{"formula": "monoclinic MnCl2", "sg": "C2/m", "xc": "PBE", "magnetic moment [μB per atom]": 0.00}
{"formula": "tetragonal SrCaFe2Bi4", "sg": "P4mm", "xc": "rSCAN", "remark": "not the ground state", "magnetic moment [μB per atom]": 0.80}
{"formula": "Mn6OF11", "sg": "Amm2", "xc": "r²SCAN", "magnetic moment [μB per atom]": 1.06}
{"formula": "orthorhombic La3Os4Fe4B6", "sg": "Fmm2", "xc": "PBEsol", "magnetic moment [μB per atom]": 0.16}
{"formula": "orthorhombic Mn2FePtPd4", "sg": "Pmm2", "xc": "PBE", "remark": "not the ground state", "magnetic moment [μB per atom]": 1.53}
{"formula": "tetragonal CaMn2O4", "sg": "I4_1/a", "xc": "r²SCAN", "remark": "not the ground state", "magnetic moment [μB per atom]": 1.14}
{"formula": "trigonal Cu2ZnSnO4", "sg": "P-3m1", "xc": "PBEsol", "remark": "doubtful", "magnetic moment [μB per atom]": 0.07}
{"formula": "Fe3CoPtNi", "sg": "P3m1", "case": "-0.75% biaxial strain in the (0001) plane", "xc": "LDA", "remark": "doubtful", "magnetic moment [μB per atom]": 1.45}
{"formula": "tetragonal Li2FeCoO4", "sg": "I-4m2", "xc": "r²SCAN", "magnetic moment [μB per atom]": 0.60}
{"formula": "GdYBr6", "case": "sheet, -0.5% biaxial strain in its plane", "xc": "PBE", "magnetic moment [μB per atom]": 0.88}
{"formula": "CoPt2Ni3", "sg": "Cm", "case": "+2.4% biaxial strain in the (100) plane, other dimensions held", "xc": "PBEsol", "magnetic moment [μB per atom]": 0.76}
{"formula": "Mn2Rh3C4", "sg": "P63/mmc", "xc": "PBE", "magnetic moment [μB per atom]": 0.00}
{"formula": "orthorhombic Nb2WCrN4", "sg": "Amm2", "xc": "optB88-vdW", "magnetic moment [μB per atom]": 0.17}
{"formula": "trigonal W2TiReS8", "sg": "P3m1", "case": "uniaxial strain ε = -1% along [11-20]", "xc": "PBEsol", "magnetic moment [μB per atom]": 0.00}
{"formula": "FePtMn", "sg": "Imm2", "xc": "PBE+rVV10L", "remark": "not the ground state", "magnetic moment [μB per atom]": 2.27}
{"formula": "rock-salt VO", "case": "+1.5% (110) biaxial strain", "xc": "PBEsol", "magnetic moment [μB per atom]": 0.00}
{"formula": "monoclinic FeCo3", "sg": "C2/m", "xc": "PBEsol", "magnetic moment [μB per atom]": 1.89}
{"formula": "VMoSe4", "sg": "P21/m", "xc": "PBE", "magnetic moment [μB per atom]": 0.11}
{"formula": "Fe7Ni", "sg": "P-6m2", "case": "-3% uniaxial strain along [0001]", "xc": "PBEsol", "magnetic moment [μB per atom]": 0.14}
{"formula": "monoclinic K3GdO3", "sg": "C2/m", "xc": "PBE+U", "magnetic moment [μB per atom]": 1.00}
{"formula": "CoSb2Te4", "case": "two-dimensional crystal", "xc": "PBE", "magnetic moment [μB per atom]": 0.15}
{"formula": "monoclinic Ni4Zn2Ga7", "sg": "C2/m", "xc": "PBE", "magnetic moment [μB per atom]": 0.00}
{"formula": "orthorhombic CoPtNi", "sg": "Imm2", "case": "+1% (001) biaxial strain", "xc": "PBEsol", "magnetic moment [μB per atom]": 0.95}
{"formula": "rhombohedral NiFe", "sg": "R-3m", "case": "+1.5% biaxial strain parallel to (0001), zero out-of-plane strain", "xc": "PBE", "magnetic moment [μB per atom]": 1.59, "experiment": "unstrained Fe0.5Ni0.5 (alloy, Fm-3m): saturation moment per atom = 1.65 μB (magnetisation)"}
{"formula": "tetragonal BaMn2Bi2", "sg": "I4/mmm", "case": "+2.4% (100) biaxial strain", "xc": "PBEsol", "magnetic moment [μB per atom]": 0.00}
{"formula": "BaTi3O6", "sg": "P4/mmm", "xc": "PBEsol", "magnetic moment [μB per atom]": 0.17}
{"formula": "tetragonal Fe2Co3Pt3", "sg": "P-4m2", "case": "+1.6% (001) biaxial strain", "xc": "AM05", "magnetic moment [μB per atom]": 1.49}
{"formula": "trigonal MoVS3Se", "sg": "P3m1", "xc": "PBE", "magnetic moment [μB per atom]": 0.13}
{"formula": "tetragonal BaMn2As2", "sg": "I4/mmm", "xc": "PBEsol", "remark": "not the ground state", "magnetic moment [μB per atom]": 0.70}
{"formula": "orthorhombic HfZrCr3N5", "sg": "Imm2", "xc": "rSCAN", "magnetic moment [μB per atom]": 0.83}
{"formula": "NiCrS2Br2", "case": "sheet", "xc": "optB86b-vdW", "magnetic moment [μB per atom]": 0.46}
{"formula": "KVOS", "sg": "Pmm2", "case": "on the lattice of KVOSe", "xc": "r²SCAN", "magnetic moment [μB per atom]": 0.50}